First-principles data

Task: estimate the DFT (LDA) result for MgLa2NiIn (P4/mmm).
Answer: average DOS within approximately ±0.2 eV of the Fermi level 0.814 states/eV per atom

Q: What does HISS+SOC give for Cu9In2Ge (P4/mmm) (-1% biaxial strain in the (110) plane)?
A: The average volume per atom is 13.5 Å³/atom.

Task: estimate the OFR2 result for In5AlN4P2 (P3m1) ([11-20] axis strained uniaxially by +2%).
Answer: average DOS within approximately ±0.4 eV of the Fermi level 0.089 states/eV per atom

Task: estimate the DFT-HSE06 result for Sr2YBiO2Te3 (Cm) (under biaxial strain of +1.2% in the (001) plane).
Answer: maximum first-shell bond length around yttrium 2.034 Å and relative change in the (001) interplanar spacing -0.599 %

Task: estimate the HSEsol result for C2H7N3O2 (P-1) (under 1 GPa).
Answer: calculated band gap 5.05 eV

Q: What does rVV10 give for C20H18F2N2O4 (P-1) (under 0.5 GPa)?
A: The lowest zone-center optical phonon frequency (negative if imaginary) is 47.82 1/cm.

Task: estimate the PET-MAD-S 1.6 (machine-learned potential) result for SrAg4 (I4/mmm) (remark: without LO-TO splitting).
Answer: highest-frequency Γ mode without LO–TO splitting 169 1/cm

Task: estimate the DFT-HSE06 result for Sr2OTe (P4/nmm).
Answer: unit-cell edge length a 4.784 Å, c-axis length 9.537 Å, mass per unit volume 4.852 g/cm3, mean nearest-neighbor separation 2.657 Å, d_min(Sr–first shell) 2.362 Å and maximum first-shell bond length around strontium 2.516 Å

Task: estimate the DFT-PBEsol result for CsGaSe3 (Cc) ([100], [010] shear strain component = +1.5%).
Answer: electron effective mass 0.75 m0

Q: What does BLYP give for CdCoOS (P4/nmm)?
A: The E_form is -0.54 eV/atom.

Task: estimate the DFT-HSE06 result for Hf4Pt3Pd (Pm).
Answer: average DOS within approximately ±0.2 eV of the Fermi level 0.441 states/eV per atom

Task: estimate the DFT-r2SCAN result for 2H-MoS2 (P63/mmc) (at 2 GPa) (remark: doubtful: it includes the strain energy of another functional's geometry).
Answer: enthalpy relative to the 1T phase -293.5 meV/atom

Q: What does r²SCAN+rVV10 give for MnS6F2 (C2/m) (FM spin arrangement)?
A: The average volume per atom is 18.4 Å³/atom.

Task: estimate the SevenNet-l3i5 (machine-learned potential) result for NbRu5CoAl5 (I-4m2).
Answer: E_form -0.65 eV/atom

Q: What does r²SCAN+SOC give for Sr2PtAuGa12 (I4/mmm) (under biaxial strain of +3% in the (100) plane)?
A: The average DOS within approximately ±0.4 eV of the Fermi level is 0.283 states/eV per atom.

Q: What does DFT-PBEsol give for RhCo3Ni2 (Amm2)?
A: The isotropic aggregate V_P is 6.241 km/s, the polycrystalline transverse sound velocity is 3.337 km/s and the Debye temperature derived from elastic moduli is 498.0 K.

Task: estimate the SCAN result for YAuO2 (P6_3/mmc) (remark: doubtful).
Answer: hole eff. mass (directional harmonic avg.) 0.744 m0

Task: estimate the DFT-HSE06 result for GaSbO4 (gallium antimonate) (P2/c).
Answer: calculated minimum direct band gap 3.265 eV and 50th-percentile optical transition energy 11.31 eV

Q: What does DFT-r2SCAN give for HgCdZnSe3 (Imm2)?
A: The average volume per atom is 26.9 Å³/atom.

Task: estimate the DFT-PBEsol result for In3Ga4Sb3As4 (R3m) (under 1.5 GPa).
Answer: average volume per atom 26.9 Å³/atom

Q: What does DFT (LDA) give for YScGa6 (P4/mmm)?
A: The average volume per atom is 17.0 Å³/atom.

Task: estimate the MACE-MPA-0 (machine-learned potential) result for LaFeSi3 (I4mm) (under uniaxial strain of -4.5% in the [110] direction, other dimensions fixed).
Answer: E_strained − E_unstrained 23.93 meV/atom and applied uniaxial stress (σ > 0 for tension) -10.43 GPa

Task: estimate the DFT-PBEsol result for Ag3Cu2NiBi2 (R3m) (lattice parameters set to Ag3Cu2NiSn2 values).
Answer: average DOS within approximately ±0.2 eV of the Fermi level 0.255 states/eV per atom

Task: estimate the DFT-PBEsol result for NbSe2 (niobium diselenide) (I4_1/a).
Answer: average volume per atom 22.9 Å³/atom
In experiments on NbSe2 (P-6m2), the volume is 21.56 Å³/atom (diffraction).